Simulation summary

VAlBPO8 (P1); r²SCAN; volume: 14.5 Å³/atom
InCl (Cmcm); HSE06; calculated band gap: 1.44 eV
beta-ScI3O9 (P63); BEEF-vdW; energy of formation: -0.94 eV/atom
TlAlMo2O8 (P-3m1); r²SCAN; calculated least direct gap: 4.35 eV
K2PdBi (Cmcm); r2SCAN+rVV10; spin polarisation of the current, negative for the minority spin: -17 %; root-mean-square Fermi velocity: 2.67 10⁵ m/s; lowest plasma frequency of any direction: 0.65 eV; resistivity times mean free path: 37.8 10⁻¹⁶ Ω m²; resistivity times mean free path, along the best axis: 24.6 10⁻¹⁶ Ω m²; resistivity times mean free path, along the worst axis: 260.1 10⁻¹⁶ Ω m²
Hg3As4O12 (P-31m); DD-r2SCANH with spin-orbit coupling; excess of the least direct gap over the band gap by DD-r2SCANH: 0.59 eV
HfRe2 (Fd-3m); linear response in PBEsol; electron-phonon coupling λ: 1.25; vs expt.: HfRe2 (P63/mmc): electron–phonon coupling constant 0.67 (by McMillan's formula, quoted from the same group's earlier work)
TiP2S6 (Fdd2), temperature: 300; Boltzmann equation in PET-MAD, on a structure that the potential relaxed and DFT didn't; share of the lattice thermal conductivity that is tunnelling between modes at 300 K by the Boltzmann equation in a learned potential: 8 %; share of the heat-carrying phonons' scattering that is by four-phonon collisions at 300 K by the Boltzmann equation in a learned potential: 15 %; free path beyond which half of the heat is carried at 300 K by the Boltzmann equation in a learned potential: 28.5 nm
SmPrO2Te (P4/nmm), temperature: 300, mass of: Pr, mass: 227.0; Boltzmann equation in r2SCAN, with Pr's mass set to 227; mean lattice thermal conductivity at 300 K by the Boltzmann equation in r2SCAN, with one element's mass changed: 5.63 W/(m K); lattice thermal conductivity in its best direction at 300 K by the Boltzmann equation in r2SCAN, with one element's mass changed: 7.49 W/(m K); lattice thermal conductivity in its worst direction at 300 K by the Boltzmann equation in r2SCAN, with one element's mass changed: 1.93 W/(m K); ratio of the best direction's lattice thermal conductivity to the worst's at 300 K by the Boltzmann equation in r2SCAN, with one element's mass changed: 3.88; mean lattice thermal conductivity with one isotope of each element at 300 K by the Boltzmann equation in r2SCAN, with one element's mass changed: 5.73 W/(m K); mean width of the phonons, as a share of their frequency, at 300 K by the Boltzmann equation in r2SCAN, with one element's mass changed: 1.4 %
Tl2GeI4 (P21212); r2SCAN+rVV10; density: 5.96 g/cm³; cohesive energy: 2.60 eV/atom
Ca3TeO6 (R3); PBEsol; density: 4.29 g/cm³
Tc2CsAs2 (I4/mmm); r²SCAN; volume: 24.0 Å³/atom
Au2Ca (Fd-3m); r²SCAN; volume: 21.2 Å³/atom; vs expt.: Au2Ca (Imma): volume 21.88 Å³/atom (diffraction)
Li5Hg2Bi5 (P4mm), wavelength: 633, thickness: 10; PBE, from the optical spectrum; plasma energy of the free electrons: 6.35 eV
RuNb3 (P4/mmm); r²SCAN; volume: 16.7 Å³/atom
Al3GaO6 (Pna21); r²SCAN; volume: 9.3 Å³/atom